Calculated properties

formula, space group, system, method, result, observed
Ta8Nb2C5, C2/m, -, PBEsol, lattice constant a 18.88 Å; lattice constant b 3.098 Å; lattice constant c 7.287 Å; density 13.73 g/cm³; mean distance to the nearest neighbour 2.177 Å; β of the conventional cell 106.0 °, -
rhombohedral Cd₂SnGeO₆, No. 146, -, SevenNet-0 (machine-learned potential), lowest optical phonon at the zone centre (negative if imaginary) 95.76 cm⁻¹, -
hexagonal MoSSe, No. 186, -, HSE06, calculated band gap 1.2 eV, "MoSSe (P3m1): optical gap 1.68 eV (film, 1 layer, photoluminescence)"
rhombohedral InAl₃PAs₃, No. 160, -, PBE, mean electron effective mass 0.09 m_e, -
rhombohedral B₂AsSb, No. 160, [0001] axis strained uniaxially by -2%, MACE-MPA-0+D3(BJ) (machine-learned potential), "energy relative to the unstrained cell 3.843 meV/atom; uniaxial stress, positive in tension -3.878 GPa", -
monoclinic SnGe₂O₆, No. 5, +1% (010) biaxial strain, MACE-MPA-0 (machine-learned potential), volume 16 Å³/atom, -
tetragonal Na₂TiMoO₆, No. 123, -, PBEsol, density of states within about 0.2 eV of the Fermi level 0.082 states/eV per atom, -
Hf3ZrO8, P-1, -, r2SCAN, mean electron effective mass 1.11 m_e, -
orthorhombic TlGaTeSe, No. 38, -, r2SCAN, mean electron effective mass 0.52 m_e, -
orthorhombic ordered W₀.₇₅Mo₀.₂₅Se₂, No. 25, +4.5% (010) biaxial strain, PBE, mean electron effective mass 0.55 m_e, -
hexagonal Be₃Al, No. 187, -, PBEsol, density of states within about 0.2 eV of the Fermi level 0.315 states/eV per atom; mean Fermi velocity 8.250 10⁵ m/s, -
cubic Tl₃CeF₆, No. 225, under 0.5 GPa pressure, PBEsol, volume 22 Å³/atom, -